DFT results

| compound | symmetry | system | theory | remark | volume [Å³ per atom] | experimental value |
|---|---|---|---|---|---|---|
| orthorhombic ordered Mg₀.₈Zn₀.₂O | Immm, No. 71 | - | TM | - | 9 | - |
| rhombohedral SrCaNI | R3̄m, No. 166 | - | DFT-LDA | - | 23 | - |
| orthorhombic AgBiSeF₂ | Cmcm, No. 63 | - | DFT (PBEsol) | - | 21 | - |
| orthorhombic V₃Al₄ | Immm, No. 71 | - | HSE06 hybrid DFT | - | 14 | - |
| tetragonal Na₃Au₂Br | P4/mmm, No. 123 | - | MACE-MPA-0 (machine-learned potential) | - | 23 | - |
| orthorhombic ordered Ga₀.₅Al₀.₅P₀.₅Sb₀.₅ | I2₁2₁2₁, No. 24 | - | MACE-MPA-0 (machine-learned potential) | - | 25 | - |
| rhombohedral ordered In₀.₅Ga₀.₅P₀.₅Sb₀.₅ | R3m, No. 160 | - | MACE-MPA-0 (machine-learned potential) | - | 28 | - |
| Zr2P2TeSe | Imm2 | - | MACE-MPA-0 (machine-learned potential) | - | 21 | - |
| tetragonal Ba₂TlSbO₆ | I4/m, No. 87 | - | r2SCAN meta-GGA | - | 15 | - |
| full-Heusler LiPd₂Si | - | - | MACE-MPA-0 (machine-learned potential) | - | 13 | - |
| trigonal LaMgNi₂Ga₂ | P3̄m1, No. 164 | - | r2SCAN meta-GGA | - | 18 | - |
| tetragonal ordered CsK₀.₅Rb₀.₅S | P4̄m2, No. 115 | - | r2SCAN+rVV10 | - | 40 | - |
| monoclinic CaTa₂O₆ | C2/m, No. 12 | - | PET-MAD-S 1.6 (machine-learned potential) | - | 14 | CaTa2O6 (Pnma): volume = 12.41 Å³/atom (diffraction) |
| monoclinic Rb₂NaInCl₄ | P2/m, No. 10 | - | HSEsol | - | 31 | - |
| RbK4CuO2Te | P4/mmm | - | DFT (PBEsol) | - | 29 | - |
| rhombohedral SnZn₃SeTe₃ | R3m, No. 160 | - | PET-OMAD-S (machine-learned potential) | - | 26 | - |
| Ag6N2O6SeS | R3 | - | r2SCAN meta-GGA | - | 15 | - |
| Hf2Pt2ZnHg | C2/m | -0.8% biaxial strain in the (001) plane | SevenNet-l3i5 (machine-learned potential) | - | 18 | - |
| trigonal In₂Al₄Sb₃As₃ | P3m1, No. 156 | - | DFT-LDA | - | 27 | - |
| trigonal NaPbTlBr₆ | P312, No. 149 | - | DFT (PBEsol) | - | 34 | - |
| monoclinic NiC₂N₂SeS | Cm, No. 8 | - | rVV10 | - | 17 | - |
| hexagonal TiNbCAs | P6̄m2, No. 187 | - | r2SCAN-L | - | 14 | - |
| monoclinic Cs₂CaCd₂Se₄ | C2/m, No. 12 | - | BEEF-vdW | - | 34 | - |
| rhombohedral In₃As₂ | R3̄m, No. 166 | - | HSE06 hybrid DFT | - | 24 | - |
| orthorhombic Mo₂Au | Fmmm, No. 69 | - | EAM (force field) | doubtful: it relaxed to a cell whose proportions differ from the given one's by over 8% | 16 | - |
| orthorhombic ZrTaZn | Imma, No. 74 | - | r2SCAN+SOC | - | 19 | - |
| tetragonal Sc₂TiZn | P4/mmm, No. 123 | - | PET-MAD-S 1.6 (machine-learned potential) | - | 20 | - |
| trigonal Ba₂SrZrAl₂O₉ | P3̄m1, No. 164 | - | r2SCAN meta-GGA | - | 13 | - |
| tetragonal K₃OBr | P4/mbm, No. 127 | - | HSE06 hybrid DFT | - | 29 | - |
| tetragonal Co₈RhPt | P4/m, No. 83 | - | DFT (PBEsol) | - | 11 | - |
| tetragonal ordered HgS₀.₅Se₀.₅ | I4̄2d, No. 122 | - | DFT-LDA | - | 26 | - |
| hexagonal BaRuTe | P6̄m2, No. 187 | - | DFT-LDA | - | 27 | - |